Computed values

GeO6Sc2Zn (space group P-6m2, no. 187) was studied in r2SCAN meta-GGA, where its average volume per atom equals 11.4 Å3/atom.
Within Stillinger-Weber (force field), HgZnSe2 (space group P3m1) is found to have an average volume per atom of 25.3 Å3/atom.
CoPd2Ni (space group P3m1) was studied in PET-OMat-S (machine-learned potential), where its average volume per atom equals 13.3 Å3/atom.
Within revPBE, ordered Mg0.25Cd0.75O (space group Cm, no. 8) (at 5 GPa) is found to have an average volume per atom of 15.4 Å3/atom.
Within SevenNet-l3i5 (machine-learned potential), ordered CdSe0.5Te0.5 (space group P3m1, no. 156) is found to have an average volume per atom of 33.2 Å3/atom.
Within DFT (PBE), ordered InP0.2As0.8 (space group Cm, no. 8) is found to have an average volume per atom of 29.0 Å3/atom.
ordered NbGe0.5Sn0.5 (space group P-6m2, no. 187) was studied in DFT (PBE), where its average volume per atom equals 19.0 Å3/atom.
O5V2 (space group P-1, no. 2) was studied in PBE+D3(BJ), where its average volume per atom equals 13.1 Å3/atom. In experiments on O5V2 (Pmmn), the volume is 12.65 Å³/atom (diffraction).
Within DFT (PBEsol), Pd5Pt3 (space group Cmm2, no. 35) (-1% biaxial strain in the (001) plane) is found to have an average volume per atom of 14.6 Å3/atom.
Within DFT-LDA, OsSbSe (space group P21/c) (+2.4% biaxial strain in the (001) plane) is found to have an average volume per atom of 20.3 Å3/atom.
Within DFT (PBEsol), CsMn2P2 (space group I4/mmm, no. 139) (remark: doubtful: the run may have ended in a false, metastable or unconverged electronic or spin state) is found to have an average volume per atom of 20.4 Å3/atom. Measurements on CsMn2P2 (I4/mmm) find a volume of 23.87 Å³/atom (diffraction).
Within DFT-LDA, h-BN (space group P63/mmc) is found to have an average volume per atom of 8.6 Å3/atom. In experiments on it, the volume is 9.04 Å³/atom (diffraction).
Zr2NbGe6 (space group C222) was studied in DFT-LDA, where its average volume per atom equals 16.8 Å3/atom.
Within MACE-MPA-0 (machine-learned potential), linnaeite (Co3S4) (-1.5% uniaxial strain along [001]) is found to have an average volume per atom of 14.2 Å3/atom. Experimentally, unstrained Co3S4 (Fd-3m) has a volume of 14.84 Å³/atom (diffraction).
Within SevenNet-0 (machine-learned potential), Ba3O9TaZr2 (space group P4/mmm, no. 123) is found to have an average volume per atom of 15.0 Å3/atom.
NaI (space group Fm-3m) (-1% biaxial strain in the (111) plane) was studied in AM05, where its average volume per atom equals 33.8 Å3/atom. Experimentally, unstrained NaI (Fm-3m) has a volume of 33.90 Å³/atom (diffraction).
Within PBE+D3(BJ), Bi2Te3 (space group R-3m) (-1.2% biaxial strain in the (0001) plane) is found to have an average volume per atom of 33.3 Å3/atom. When unstrained Bi2Te3 (R-3m) is measured, the volume is 33.87 Å³/atom (diffraction).
Within DFT (PBEsol), Br3I3K2W (space group R3m, no. 160) is found to have an average volume per atom of 34.3 Å3/atom.
Within DFT (PBE), Ga3In3PSb5 (space group Cm, no. 8) is found to have an average volume per atom of 31.4 Å3/atom.
Ag2NiGeO4 (space group Pmm2) (-2% biaxial strain in the (001) plane) was studied in PET-OMat-S (machine-learned potential) (remark: doubtful: it relaxed to a cell whose proportions differ from the given one's by over 8%), where its average volume per atom equals 11.8 Å3/atom.
TaMoSe4 (space group P2/m) (at 1 GPa) was studied in rev-vdW-DF2, where its average volume per atom equals 20.6 Å3/atom.
AgCu2Ni (space group R-3m, no. 166) was studied in PET-OMat-S (machine-learned potential), where its average volume per atom equals 13.1 Å3/atom.
Within DFT (PBEsol), RbAu4In2 (space group I4/mcm) is found to have an average volume per atom of 23.0 Å3/atom. When RbAu4In2 (I4/mcm) is measured, the volume is 23.06 Å³/atom (293 K, diffraction).
Within rev-vdW-DF2, PtSn4 (space group Ccce) (+1% biaxial strain in the (001) plane) is found to have an average volume per atom of 24.5 Å3/atom. When unstrained PtSn4 (Ccce) is measured, the volume is 23.39 Å³/atom (diffraction).
Within DFT (PBE), GeSb2Se2Te2 (space group Imm2, no. 44) is found to have an average volume per atom of 31.2 Å3/atom.
Hf2N6Nb3Ti (space group P3m1, no. 156) was studied in DFT-LDA, where its average volume per atom equals 10.4 Å3/atom.
Within PET-MAD-S 1.6 (machine-learned potential), nitratine (NaNO3) (space group R-3c) (at 1.5 GPa) is found to have an average volume per atom of 11.7 Å3/atom. In the lab, NaNO3 (R-3c) at ambient pressure shows a volume of 12.48 Å³/atom (293 K, diffraction).
Within DFT-LDA, ordered Ta0.5Nb0.5P (space group Pc, no. 7) is found to have an average volume per atom of 15.3 Å3/atom.
Within DFT (PBE), In2Ga2P3Sb (space group Cmm2) is found to have an average volume per atom of 26.0 Å3/atom.
Within r2SCAN meta-GGA, CdZnIn4O8 (space group F-43m) (-0.75% uniaxial strain along [001]) is found to have an average volume per atom of 13.4 Å3/atom.
As5In6Sb (space group Pm, no. 6) was studied in r2SCAN meta-GGA, where its average volume per atom equals 29.6 Å3/atom.
Within DFT (PBE), ordered Si0.5Ge0.5 (space group Cm, no. 8) is found to have an average volume per atom of 21.9 Å3/atom.